Compound & Space group & Case & experiment & Functional & Result \\
\hline
Co2Al5 & P6_3/mmc & - & - & LAK & net spin moment 0.0 Bohr magnetons per atom \\
NaCl-type LiI & - & lattice parameters and atomic positions from r2SCAN+rVV10 & refractive index 1.955 (NaCl type, at 589 nm, 291 K) & r2SCAN with spin-orbit coupling, by independent particles and with the shift to HSE06's gap, at long wavelengths & refractive index 2.03; birefringence Δn 0.000 \\
NaNO2 & Imm2 & - & formation enthalpy -85.06 kcal/mol & PBE0 & ΔH_f -0.9 eV atom⁻¹ \\
D022 TaAl3 & I4/mmm & - & formation enthalpy -26.1 kcal/mol (298 K) & HSEsol & ΔH_f -0.4 eV atom⁻¹ \\
Ba2SmInSe5 & Cmc2_1 & - & a = 4.287, b = 18.805, c = 13.25 Å (153 K, diffraction, on the paper's own axes) & revTPSS & unit cell dimension a 4.317 Å; b 18.970 Å; cell parameter along the c axis 13.314 Å \\
BaV2O5(SeO3) & Pnma & - & a = 13.929, b = 5.379, c = 8.985 Å (296 K, diffraction, on the paper's own axes) & vdW-DF2 & unit cell dimension a 14.244 Å; b 5.512 Å; cell parameter along the c axis 9.293 Å \\
wurtzite ZnS & - & - & volume 19.81 Å³/atom (diffraction) & DFT-PBEsol & cell volume per atom 19 Å^3/atom \\
Zr2Ga & I4/mcm & - & volume 20.39 Å³/atom (diffraction) & r2SCAN0 & cell volume per atom 20 Å^3/atom \\